Compound; Symmetry; Case; Functional; Remark; Result; experimental value
InGa7Te8; P3m1; -; LDA; doubtful: the gap is so narrow that the bands may be inverted; electron effective mass m* 0.31 m₀; -
YLaCo₂Si₂; P4mm; external pressure of 2 GPa; PBEsol; -; volume strain εV -2.455 %; -
HfZrN₂; P4/mmm; -2% [100] uniaxial strain; LAK; -; cell volume per atom 12.0 Å3/atom; -
MoN (molybdenum mononitride); P6₃/mmc; -; LDA; -; N(E) within ~0.2 eV of EF 0.380 states/eV per atom; -
SnGeTe₂; P4/mmm; +1% (100) biaxial strain; PET-OMat-S (machine-learned potential); -; cell volume per atom 30.4 Å3/atom; -
SnSiO4; P2; -; HSE06; -; calculated lowest direct bandgap 4.038 eV; -
HfTiNb₂Si₄; Pm; +1.5% (100) biaxial strain; r2SCAN; -; "d_max from Nb to its first coordination shell 2.825 Å; ε⊥ (normal to the (100) plane) -0.849 %"; -
Ge₂BiAlS₅; P3m1; -; rev-vdW-DF2; -; cell volume per atom 21.0 Å3/atom; -
TaAsBr; -; 2D sheet; MACE-MPA-0 (machine-learned potential); -; lowest zone-center optical phonon frequency (negative if imaginary) 107.0 cm-1; -
AuMn₂TiO₄; Pmmm; -; LDA; -; "N(E) within ~0.2 eV of EF 0.233 states/eV per atom; DOS spin polarization near EF -63.08 %; max. atomic spin moment ms 4.195 Bohr magnetons"; -
α-calcium fluoride; -; +1% (001) biaxial strain; rSCAN; -; calculated band gap Eg 7.56 eV; unstrained CaF2 (Fm-3m): band gap = 12.2 eV
cubic cadmium(II) fluoride; -; -; LDA; -; "lowest zone-center optical phonon frequency (negative if imaginary) 245.1 cm-1; average electronic part of the relative permittivity 2.884; direction-averaged n(0) 1.698; birefringence (ne − no) 0.000"; electronic permittivity = 2.4, refractive index = 1.5726 (at 632.8 nm)